DFT results

With PBEsol, we obtain for MgTiO3 in Pm-3m a cell volume per atom of 11.0 Å³/atom. Experimentally, MgTiO3 (R-3) has a volume of 10.25 Å³/atom (diffraction).

With optB88-vdW, we obtain for CsCl-type MnZn (ε_biax = +0.8% in the (001) plane) a magnetization M of 0.00 μ_B/atom.

Calculations on ZnSnBi2 in R3m, rhombohedral with PBE yield a crystal density of 6.974 g cm⁻³, an average nearest-neighbor distance ⟨d_NN⟩ of 2.830 Å, a cell parameter a of 4.684 Å, a cell parameter along the c axis of 22.63 Å and an average distance from the Zn site to its 4 nearest neighbors of 2.774 Å.

With r²SCAN, we obtain for ordered ZrTa0.5Nb0.5Si2 in P2/m, monoclinic (ε_biax = -2% in the (100) plane) a cell volume per atom of 17.9 Å³/atom.

Calculations on phenacite-type Ge3N4 (ε_biax = -3.6% in the (0001) plane) with PBEsol yield a cell volume per atom of 11.7 Å³/atom.

With LDA, we obtain for Li8GeO6 in P63cm, hexagonal a crystal density of 2.820 g cm⁻³, an average nearest-neighbor distance ⟨d_NN⟩ of 1.852 Å, a cell parameter a of 5.386 Å, a cell parameter along the c axis of 10.51 Å and an average distance from the Ge site to its 4 nearest neighbors of 1.754 Å. In experiments on it, a = 5.501, c = 10.722 Å (diffraction).

With WC, we obtain for ordered Sn0.5Ge0.5Te in C2/m, monoclinic (C2/m-type ordering) (remark: doubtful: it includes the strain energy of another functional's geometry) an E − E(C2 ordering) of 1.701 meV atom⁻¹.

With PBE, we obtain for Zr3PtS8 in R-3m, rhombohedral a B_0 of 38 GPa.

With PBEsol, we obtain for TiSn2SiO8 in P-1, triclinic a transverse acoustic velocity v_T in polycrystalline form of 4.425 km s⁻¹ and a θ_D from the mean sound velocity of 668.6 K.

Calculations on VSTe in P3m1, trigonal (with the lattice vectors of HfSTe) with PBE yield an electronic DOS in a window of about ±0.4 eV centered on the Fermi energy of 0.922 states/eV per atom, a spin polarisation in the vicinity of the Fermi level of 75.59 % and a maximum atom-resolved spin moment of 1.525 μB.

Calculations on BiVSe4 in Cmcm, orthorhombic with PET-OMat-S (machine-learned potential) yield a cell volume per atom of 32.1 Å³/atom.

With TASK, we obtain for ordered PbZr0.5Hf0.5O3 in P4mm, tetragonal a conduction-band effective mass of 0.36 m_0.

Calculations on CsSrF3 in R-3c, rhombohedral with PBE yield a formation enthalpy of -3.42 eV atom⁻¹.

With MACE-MPA-0 (machine-learned potential), we obtain for W6RhPt in P4/mmm an elastic stiffness coefficient c44 of 92.42 GPa, a polycrystalline Poisson's ratio ν (Hill average) of 0.384, a polycrystalline longitudinal elastic wave velocity v_l of 4.501 km s⁻¹, a transverse acoustic velocity v_T in polycrystalline form of 1.950 km s⁻¹ and a θ_D from the mean sound velocity of 262.5 K.

With PBE+D3, we obtain for BiSb7Te12 in R3m, rhombohedral (ε_biax = -1% in the (0001) plane) a cell volume per atom of 32.8 Å³/atom.

Calculations on wurtzite CdSe in P63mc with HSE06@PBE yield a calculated VBM–CBM gap of 1.46 eV. Experimentally, CdSe (P63mc) has a band gap of 1.75 eV (wurtzite, 298 K).

With PBEsol, we obtain for Ti2AlO4 in Fd-3m, cubic an electronic DOS in a window of about ±0.4 eV centered on the Fermi energy of 0.488 states/eV per atom.

With r²SCAN, we obtain for rutile PtO2 in P42/mnm, tetragonal a Fermi-level density of states of 0.295 states/eV per atom.

Calculations on full-Heusler TiCo2Sn (at a pressure of 4.5 GPa) with LDA (remark: doubtful) yield an electronic DOS in a window of about ±0.2 eV centered on the Fermi energy of 0.803 states/eV per atom.

With MACE-MPA-0 (machine-learned potential), we obtain for MgTiS3 in P1, triclinic an arithmetic mean of the Voigt and Reuss shear moduli of 27.43 GPa, an E_Hill of 65.93 GPa, a polycrystalline Poisson's ratio ν (Hill average) of 0.202, a polycrystalline longitudinal elastic wave velocity v_l of 5.146 km s⁻¹, a transverse acoustic velocity v_T in polycrystalline form of 3.146 km s⁻¹ and a θ_D from the mean sound velocity of 379.9 K.

With PBE, we obtain for InFeO3 in R32 (-1.5% uniaxial strain along [0001]) a maximum atom-resolved spin moment of 3.812 μB, an energy difference ΔE with respect to the unstrained lattice of 1.449 meV atom⁻¹ and a uniaxial tensile stress (negative in compression) of -2.424 GPa.

With LDA, we obtain for CoNi3SiPb3 in Pm, monoclinic an electronic DOS in a window of about ±0.2 eV centered on the Fermi energy of 0.508 states/eV per atom.

Calculations on FePtPdNi in Pmmm, orthorhombic with PBE yield a formation enthalpy of -0.14 eV atom⁻¹.

With r²SCAN, we obtain for CsCl-type PdMg a cell volume per atom of 15.7 Å³/atom. In the lab, it shows a volume of 15.19 Å³/atom (diffraction).

With PBE+U, we obtain for AgMnCrF6 in P321, trigonal a cell volume per atom of 13.7 Å³/atom.

Calculations on a freestanding sheet of BiSbSe3 with PBEsol yield a lowest zone-center optical phonon frequency (negative if imaginary) of 45.40 cm⁻¹.

Calculations on Ba2Ge in Pnma, orthorhombic with PBE yield a cell volume per atom of 40.0 Å³/atom. Experiment gives Ba2Ge (Pnma) a volume of 38.42 Å³/atom (diffraction).

With RPBE, we obtain for ZrTiSe4 in I-4m2 an electronic DOS in a window of about ±0.2 eV centered on the Fermi energy of 0.266 states/eV per atom.

Calculations on ZrPbS in P4/nmm, tetragonal (ε_biax = -1.5% in the (001) plane) with PBE yield a calculated VBM–CBM gap of 0.00 eV.

With PBEsol, we obtain for ZrReSi in P-62m (at 3 GPa) an electronic DOS in a window of about ±0.2 eV centered on the Fermi energy of 0.271 states/eV per atom.

Calculations on PbTiCl6 in Pmma, orthorhombic with rVV10 yield a cell volume per atom of 26.7 Å³/atom.

Calculations on CuSn2ZnO4 in P4/nmm, tetragonal with optB86b-vdW (remark: doubtful) yield a maximum atom-resolved spin moment of 0.192 μB.